Computed values

With HSE06+D3(BJ), we obtain for WNbSSe₃ in P3m1, trigonal a lowest optical phonon frequency at Γ (imaginary shown as negative) of 31.28 cm^-1.

With rVV10, we obtain for TiGeS₂Se₂ in C2/m, monoclinic (same cell size and shape as SiGeS₂Se₂) a calculated bandgap of 0.00 eV.

With HSE06, we obtain for HfY₂P₃ in P3̄m1, trigonal a V/N of 20.8 Å3/atom.

With PBEsol, we obtain for Al₅N₂P₃ in R3m, rhombohedral a bulk modulus B0 of 107 GPa.

With HISS+SOC, we obtain for Pb₂SeTe in R3̄m, rhombohedral a calculated bandgap of 0.19 eV. Measurements on PbSe0.5Te0.5 (alloy, Fm-3m) find a band gap of 0.3 eV (300 K, optical gap).

Calculations on manganese(II) hexafluorotitanate in Fm3̄m, cubic with r²SCAN (remark: doubtful: two programs disagree under PBEsol) yield a lowest optical phonon frequency at Γ (imaginary shown as negative) of -37.06 cm^-1.

With PBEsol, we obtain for Mg₂SeTe in I4̄2d, tetragonal (+2.4% biaxial strain parallel to (001), zero out-of-plane strain) an εs of 8.1.

With r2SCAN+rVV10, we obtain for Hf3PtS3Se5 in P3m1 a hole effective mass (harmonic mean over directions) of 0.284 m₀.

With HSE06, we obtain for Zn₃Be₂SSe₄ in R3m, rhombohedral a calculated bandgap of 3.07 eV.

Calculations on GeSn9 in R3m with optB88-vdW yield a DOS near EF (about ±0.2 eV) of 0.090 states/eV per atom.

With TPSSh, we obtain for HfTiPb₂O₆ in P4mm, tetragonal a calculated bandgap of 2.49 eV.

With PBEsol, we obtain for AlRh₂Cd in Fm3̄m, cubic (same cell size and shape as CdRh₂In) (remark: without LO-TO splitting) a top zone-centre optical mode of 202 cm^-1.

With PBEsol, we obtain for Zn₂HgMg₂Se₅ in R3m, rhombohedral (uniaxial strain ∥ [112̄0]: +2%) a calculated direct band gap of 0.473 eV.

Calculations on Be₂CdS₂Se in Imm2, orthorhombic with r²SCAN yield a V/N of 18.3 Å3/atom.

Calculations on Sn₃GeS₈ in C2, monoclinic with r²SCAN yield a mean bond length at the Ge site for 4-fold coordination of 2.224 Å and a mean bond length at the Sn site for 4-fold coordination of 2.413 Å.

With r²SCAN, we obtain for ScLuGe₂O₇ in C2, monoclinic (same cell size and shape as LaScGe₂O₇) (remark: without LO-TO splitting) a top zone-centre optical mode of 887 cm^-1.

Calculations on AlB3P2Sb2 in Cmm2 with MS1 (remark: doubtful: the gap is so narrow that the bands may be crossed or inverted) yield a calculated direct band gap of 0.106 eV.

With r²SCAN, we obtain for PtS in P42/mmc (at 3 GPa) a cell parameter a of 3.460 Å, a length of lattice vector c of 6.109 Å, a volumetric mass density of 10.32 g/cm³, a mean nearest-neighbor separation of 2.308 Å, a minimum first-shell coordination distance d_min of Pt of 2.308 Å and a longest center-to-vertex distance in the Pt coordination polyhedron of 2.308 Å. In the lab, PtS (P42/mmc) at ambient pressure shows a density of 10.1 g/cm³. In the lab, PtS (tetragonal, P42/mmc) at ambient pressure shows a = 3.48, c = 6.11 Å (X-ray diffraction).

With HSE06, we obtain for SnSrS₂ in Cm, monoclinic a V/N of 26.8 Å3/atom.

Calculations on HgMg₃S₃Te in Pmm2, orthorhombic with r²SCAN yield a volumetric mass density of 4.014 g/cm³, a mean nearest-neighbor separation of 2.519 Å, a cell parameter a of 4.221 Å, a lattice parameter b of 4.229 Å, a length of lattice vector c of 11.53 Å and a ⟨dNN⟩ (Mg site, 4-fold coordination) of 2.521 Å.

Calculations on AlIn₅P₄Sb₂ in P3m1, trigonal with r²SCAN yield a formation energy per atom of -0.30 eV atom⁻¹.

With PET-OMat-S+D3(BJ) (machine-learned potential), we obtain for half-Heusler lithium zinc nitride (ε = +1% along [111], all other strain components zero) a strain energy Es of 0.632 meV atom⁻¹ and a uniaxial tensile stress (negative in compression) of 2.121 GPa.

Calculations on RhIrW₂ in P4/mmm, tetragonal with LDA yield a V/N of 14.3 Å3/atom.

With PBEsol, we obtain for La2Al2S in R-3m a formation energy per atom of -1.14 eV atom⁻¹.